Computed values

As measured, HfS2 (P-3m1) has a band gap of 1.96 eV (n-type). GW (G₀W₀@LDA) gives CdI2-type HfS2 a calculated electronic band gap of 1.87 eV. HSE gives Pd1 Pt3 S3 Te1 [Pm, No. 6] a calculated electronic band gap of 0.74 eV. RPBE gives AgInSn2 [C2/m] a calculated electronic band gap of 0.00 eV. GGA-PBEsol predicts that WTeMo2O12 [P4] (-1.5% biaxial strain in the (100) plane) has a calculated electronic band gap of 0.72 eV. In experiments on unstrained TiO2 (rutile, P42/mnm), the band gap is 3.0 eV (direct). GW (G₀W₀@PBEsol) predicts that rutile TiO2 [P42/mnm] (+1% biaxial strain in the (001) plane, other dimensions held) has a calculated electronic band gap of 3.24 eV. GGA-PBE predicts that TaNbC2 [Cm] (+0.5% uniaxial strain along [001]) has a calculated electronic band gap of 0.00 eV. Measurements on S2 Zr1 (P-3m1) find a band gap of 1.7 eV. HSE06@PBE predicts that S2 Zr1 [P21/c, No. 14] has a calculated electronic band gap of 1.58 eV. vdW-DF-cx gives Co3 Fe2 Ni3 [P-4m2, No. 115] a calculated electronic band gap of 0.00 eV. PW91 gives PbSiC2 [P3m1] (-1.5% biaxial strain in the (10-10) plane) a calculated electronic band gap of 0.68 eV. As measured, Al0.5In0.5N (alloy, wurtzite, P63mc) has an optical gap of 2.56 eV (film, sputtered on sapphire, degenerate n-type 10^20-10^21 cm-3, Burstein-Moss shifted). PBE+D3(BJ) gives Al1 In1 N2 [P-6m2, No. 187] (remark: doubtful: the gap is so narrow that the bands may be crossed or inverted) a calculated electronic band gap of 0.05 eV. LDA gives Al1 Co4 Fe2 In1 [R-3m, No. 166] (ε_biax = +1.2% in the (0001) plane) a calculated electronic band gap of 0.00 eV. When Cd1 Se2 Zn1 (alloy, F-43m) is measured, the band gap is 2.1 eV (experimental value quoted from Adachi's 2009 compilation). HSE gives Cd1 Se2 Zn1 [P-3m1, No. 164] a calculated electronic band gap of 1.89 eV.